{"compound": "rhombohedral PdPbF6", "space_group": "R-3, rhombohedral", "method": "RS-DDH", "calculated maximum bandgap in the neighbourhood of the Fermi energy [eV]": 4.208, "calculated HOMO-LUMO gap [eV]": 4.208}
{"compound": "Zr2Se3Te", "system": "sheet", "method": "HSE06", "calculated maximum bandgap in the neighbourhood of the Fermi energy [eV]": 0.864, "calculated HOMO-LUMO gap [eV]": 0.864}
{"compound": "sodalite-type Ca4Al6O13", "method": "LDA", "calculated maximum bandgap in the neighbourhood of the Fermi energy [eV]": 3.822, "calculated HOMO-LUMO gap [eV]": 3.822}
{"compound": "monoclinic PdSe2", "space_group": "P2_1/c, monoclinic", "method": "rev-vdW-DF2", "calculated maximum bandgap in the neighbourhood of the Fermi energy [eV]": 0.244, "calculated HOMO-LUMO gap [eV]": 0.244, "observed": "PdSe2 (orthorhombic, Pbca): band gap = 0.4 eV (polycrystal, thermal gap, p-type)"}
{"compound": "rhombohedral Rb4CdP2", "space_group": "R-3m, rhombohedral", "system": "Ge substituting for P, 1 in 8", "method": "HSE06", "remark": "doubtful", "calculated maximum bandgap in the neighbourhood of the Fermi energy [eV]": 0.715, "calculated HOMO-LUMO gap [eV]": 0.715}
{"compound": "tialite (Al2TiO5)", "system": "P substituting for Al, 1 in 12", "method": "PBEsol", "remark": "doubtful: the cell isn't fully relaxed", "calculated maximum bandgap in the neighbourhood of the Fermi energy [eV]": 1.841, "calculated HOMO-LUMO gap [eV]": 1.228}
{"compound": "FrNaH2", "space_group": "P4/nmm", "method": "HSE06", "calculated maximum bandgap in the neighbourhood of the Fermi energy [eV]": 3.475, "calculated HOMO-LUMO gap [eV]": 3.475}
{"compound": "Sn2GeSi", "space_group": "I212121", "method": "HSE06", "calculated maximum bandgap in the neighbourhood of the Fermi energy [eV]": 0.315, "calculated HOMO-LUMO gap [eV]": 0.315}
{"compound": "monoclinic BaPbHgO2Br2", "space_group": "Cm, monoclinic", "method": "DD-r2SCANH", "calculated maximum bandgap in the neighbourhood of the Fermi energy [eV]": 4.771, "calculated HOMO-LUMO gap [eV]": 4.771}
{"compound": "orthorhombic BeSiN2", "space_group": "Pna2_1, orthorhombic", "method": "M06", "calculated maximum bandgap in the neighbourhood of the Fermi energy [eV]": 7.760, "calculated HOMO-LUMO gap [eV]": 7.760}
{"compound": "rhombohedral GaS", "space_group": "R-3m, rhombohedral", "system": "vanadium substituting for S, 7.14% V", "method": "rVV10", "remark": "doubtful: the run may have ended in a false, metastable or unconverged electronic or spin state", "calculated maximum bandgap in the neighbourhood of the Fermi energy [eV]": 0.547, "calculated HOMO-LUMO gap [eV]": 0.000, "observed": "GaS (3-layer polytype, R-3m): band gap = 2.55 eV (film, room-temperature photoluminescence)"}
{"compound": "cubic Sc4C3", "space_group": "I-43d, cubic", "system": "Ta substituting for Sc, 1 in 16", "method": "HSE06", "calculated maximum bandgap in the neighbourhood of the Fermi energy [eV]": 0.672, "calculated HOMO-LUMO gap [eV]": 0.000}
{"compound": "rhombohedral Cs4BeP2", "space_group": "R-3m, rhombohedral", "system": "neutral Be monovacancy, 28-atom cell", "method": "mBEEF", "calculated maximum bandgap in the neighbourhood of the Fermi energy [eV]": 0.854, "calculated HOMO-LUMO gap [eV]": 0.586}
{"compound": "CdHg3ZnS5", "space_group": "Cm", "method": "r2SCAN+rVV10", "calculated maximum bandgap in the neighbourhood of the Fermi energy [eV]": 0.318, "calculated HOMO-LUMO gap [eV]": 0.318}
{"compound": "monoclinic Al2TaNbO8", "space_group": "Cm, monoclinic", "system": "Si substituting for Al (site 1 of 2), 1 in 8", "method": "HSE06", "remark": "doubtful: the cells may be in different spin or electronic states, so their differences needn't come from the stated change", "calculated maximum bandgap in the neighbourhood of the Fermi energy [eV]": 4.327, "M_tot per cell [μB]": 0.000, "largest local magnetic moment (spin contribution) [μB]": 0.220}
{"compound": "monoclinic ScAl2B3N6", "space_group": "Cm, monoclinic", "system": "Zn substituting for Al (site 2 of 2), 1 in 6", "method": "RS-DDH", "calculated maximum bandgap in the neighbourhood of the Fermi energy [eV]": 2.763, "calculated HOMO-LUMO gap [eV]": 1.089, "M_tot per cell [μB]": 1, "largest local magnetic moment (spin contribution) [μB]": 0.211}
{"compound": "cotunnite HfO2", "system": "Ag substituting for Hf, 1 in 8", "method": "PBEsol", "calculated maximum bandgap in the neighbourhood of the Fermi energy [eV]": 3.003, "calculated HOMO-LUMO gap [eV]": 0.117, "observed": "undoped HfO2 (amorphous): band gap = 5.7 eV (electron energy loss spectroscopy)"}
{"compound": "monoclinic AlNbO4", "space_group": "P2/c, monoclinic", "system": "neutral Nb-on-Al antisite, 48-atom cell", "method": "LDA", "calculated maximum bandgap in the neighbourhood of the Fermi energy [eV]": 2.764, "calculated HOMO-LUMO gap [eV]": 0.028}
{"compound": "phenacite-type Zn2GeO4", "system": "Sb substituting for Ge, 1 in 6", "method": "LDA", "calculated maximum bandgap in the neighbourhood of the Fermi energy [eV]": 1.539, "calculated HOMO-LUMO gap [eV]": 0.000, "observed": "undoped Zn2GeO4 (willemite, R-3): band gap = 4.6 eV"}
{"compound": "tetragonal AgCu2VSe4", "space_group": "P-42m, tetragonal", "system": "neutral Ag-on-vanadium antisite, 32-atom cell", "method": "MS1", "remark": "doubtful: the moment doesn't fit the electron count, so bands are partly filled on this k-mesh", "calculated maximum bandgap in the neighbourhood of the Fermi energy [eV]": 0.711, "calculated HOMO-LUMO gap [eV]": 0.000}
{"compound": "monoclinic Ba2WO3F4", "space_group": "Cc, monoclinic", "system": "Se substituting for O (site 3 of 3), 1 in 12", "method": "RS-DDH", "calculated maximum bandgap in the neighbourhood of the Fermi energy [eV]": 4.870, "calculated HOMO-LUMO gap [eV]": 4.870}
{"compound": "trigonal Mg2VI6", "space_group": "P-31m, trigonal", "system": "neutral I monovacancy, 27-atom cell", "method": "HSE06+D3(BJ)", "remark": "doubtful", "calculated maximum bandgap in the neighbourhood of the Fermi energy [eV]": 1.291}
{"compound": "tetragonal ScAlN2", "space_group": "P4mm, tetragonal", "system": "Ti substituting for Sc (site 1 of 3), 1 in 12", "method": "HSE06", "remark": "doubtful", "calculated maximum bandgap in the neighbourhood of the Fermi energy [eV]": 0.784}
{"compound": "wurtzite AlN", "system": "vanadium substituting for Al, 1 in 36", "method": "evGW0@r2SCAN", "remark": "doubtful", "calculated maximum bandgap in the neighbourhood of the Fermi energy [eV]": 3.117, "observed": "undoped AlN (wurtzite, P63mc): band gap = 6.2 eV (300 K, direct)"}
{"compound": "monoclinic SrWO4", "space_group": "C2/c, monoclinic", "system": "Ga substituting for W, 1 in 4", "method": "r2SCAN", "calculated maximum bandgap in the neighbourhood of the Fermi energy [eV]": 3.509, "calculated HOMO-LUMO gap [eV]": 0.057}
{"compound": "Sn3TeSe8", "system": "P substituting for Se (next to 3 Sn) in a sheet, 1 in 24", "method": "HSE06", "calculated maximum bandgap in the neighbourhood of the Fermi energy [eV]": 0.851, "calculated HOMO-LUMO gap [eV]": 0.000}
{"compound": "monoclinic MgCd4Zn3S8", "space_group": "Cm, monoclinic", "system": "Cu substituting for Cd (site 3 of 4), 25% Cu", "method": "r2SCAN", "remark": "doubtful: the cells may be in different spin or electronic states, so their differences needn't come from the stated change", "calculated maximum bandgap in the neighbourhood of the Fermi energy [eV]": 1.749}
{"compound": "monoclinic Ge3Sb2Se2Te4", "space_group": "Cm, monoclinic", "method": "N12-SX", "calculated maximum bandgap in the neighbourhood of the Fermi energy [eV]": 0.251, "calculated HOMO-LUMO gap [eV]": 0.251}
{"compound": "rhombohedral Mg2CrAl3S8", "space_group": "R-3m, rhombohedral", "method": "r2SCAN", "calculated maximum bandgap in the neighbourhood of the Fermi energy [eV]": 1.883, "calculated HOMO-LUMO gap [eV]": 1.883}
{"compound": "orthorhombic In3Al3B2N8", "space_group": "Cmm2, orthorhombic", "method": "OFR2", "calculated maximum bandgap in the neighbourhood of the Fermi energy [eV]": 1.159, "calculated HOMO-LUMO gap [eV]": 1.159}
{"compound": "orthorhombic NbVO5", "space_group": "Pnma, orthorhombic", "system": "Zr substituting for Nb, 1 in 4", "method": "r2SCAN+rVV10", "calculated maximum bandgap in the neighbourhood of the Fermi energy [eV]": 2.108, "calculated HOMO-LUMO gap [eV]": 0.000}
{"compound": "tetragonal Li2MgGeTe4", "space_group": "I-4, tetragonal", "system": "Sb substituting for Te, 1 in 16", "method": "HSE06", "calculated maximum bandgap in the neighbourhood of the Fermi energy [eV]": 1.096, "calculated HOMO-LUMO gap [eV]": 1.096, "M_tot per cell [μB]": 1, "largest local magnetic moment (spin contribution) [μB]": 0.340}